First-principles data

1. InTi4As3 (P63/mmc, hexagonal): DFT-r2SCAN DOS within ~0.4 eV of EF 0.647 states/eV per atom
2. orthorhombic perovskite strontium molybdate(IV) (Imma, orthorhombic), sheared by +2.25% between the [100] and [001] axes: rev-vdW-DF2 (remark: doubtful) DOS within ~0.2 eV of EF 0.404 states/eV per atom
3. ditungsten boride (I4/mcm, tetragonal): DFT-r2SCAN average volume per atom 12 Å^3/atom; vs experimental value: volume = 12.26 Å³/atom (diffraction)
4. MoSnNb2Se8 (Pmm2, orthorhombic): PET-OMat-S (machine-learned potential) (remark: doubtful: it includes the strain energy of another functional's geometry) formation enthalpy -0.5 eV atom⁻¹
5. cesium uranate (I4/mmm, tetragonal), ε_biax = +1.5% in the (001) plane: DFT-r2SCAN strain energy per atom 4.215 meV per atom, mean biaxial stress (tension positive) 2.099 GPa
6. In3Cu2Co (P-3m1, trigonal): DFT-r2SCAN C33 174.8 GPa, C44 28.61 GPa, ν (Hill average) 0.366, longitudinal sound speed in the polycrystalline material 4.158 km/s, polycrystalline shear wave velocity 1.910 km/s, ΘD (elastic) 254.9 K
7. hafnium oxide (Pbcn, orthorhombic): DFT-HSE06 d_max from Hf to its first coordination shell 2.149 Å
8. Cr2Ta2Ti2C3 (C2/m, monoclinic): DFT-r2SCAN average volume per atom 12 Å^3/atom
9. ordered Ga0.625Al0.375Se0.625S0.375 (P3m1, trigonal), at 1.5 GPa: HSE06+D3(BJ) calculated Eg 1.6 eV
10. TiCrF5 (Immm, orthorhombic): DFT-HSE06 (remark: doubtful: it includes the strain energy of another functional's geometry) formation enthalpy -3.2 eV atom⁻¹
11. ordered In0.6Al0.4P0.6Sb0.4 (Imm2, orthorhombic): DFT-PBEsol average volume per atom 27 Å^3/atom
12. AuAlB4 (P6/mmm, hexagonal): DFT-PBEsol softest optical mode frequency at q = 0 (negative if unstable) -129.3 1/cm
13. IrTi2WO8 (Cmm2, orthorhombic), at 10 GPa: DFT-r2SCAN a 6.547 Å, lattice constant b 6.575 Å, c-axis lattice parameter 5.820 Å, theoretical density 7.951 g/cm³, nearest-neighbor distance averaged over all atoms 1.925 Å, shortest bond length from Ti to its first coordination sphere 1.873 Å
14. yttrium dodecaboride (Fm-3m, cubic): r2SCAN-L DOS within ~0.4 eV of EF 0.077 states/eV per atom
15. Au2Rh2Ca4CN (I4/mmm, tetragonal): PBEsol+DMFT maximum long-time d-shell magnetic moment in the paramagnetic phase 0.026 μ_B, max. instantaneous d moment 1.192 μ_B, ratio of the quasiparticle effective mass to the band mass 1.025
16. chalcopyrite AgInSe2 (I-42d): rSCAN calculated Eg 0.4 eV; vs experimental value: band gap = 1.24 eV (chalcopyrite)
17. Al2Zr5Si3 (R-3m, rhombohedral): r2SCAN+D3(BJ)-ATM average volume per atom 21 Å^3/atom
18. KHCl2 (R-3m, rhombohedral): AM05 formation enthalpy -1.3 eV atom⁻¹
19. Ni3Au3Ga2 (Pmmm): MACE-MPA-0 (machine-learned potential) average volume per atom 14 Å^3/atom
20. ZnAuLaAs2 (P3m1, trigonal): PET-OMat-S (machine-learned potential) average volume per atom 23 Å^3/atom
21. Co3Rh5 (P4/mmm): GAM (remark: doubtful) formation enthalpy 0.0 eV atom⁻¹
22. Ti2Sn3S5Se5 (Cm), +1.5% biaxial strain in the (001) plane: r2SCAN+D3(BJ) calculated Eg 0.4 eV
23. C4H6I2N2Zn (Cmcm, orthorhombic), at 0.5 GPa: HSE06+D3(BJ) calculated Eg 5.0 eV
24. PtLi2Sr (Cmcm, orthorhombic): DFT-HSE06 softest optical mode frequency at q = 0 (negative if unstable) 39.04 1/cm